First-principles data

L12-ordered AgAu3, +0.5% biaxial strain in the (001) plane; GGA-PBEsol; calculated band gap 0.00 eV
GaAlN2 (R-3m), +2% biaxial strain in the (0001) plane, other dimensions held; PBE0@PBE; calculated band gap 3.93 eV
SbTaS4 (Cm); vdW-DF-cx; calculated band gap 0.00 eV
Ge4SSe3 (Pm), at 6 GPa; GW (G0W0 from PBE); calculated band gap 0.32 eV [expt.: GeS0.25Se0.75 (alloy, Pnma): band gap = 1.27 eV (nanostructure, diffuse reflectance)]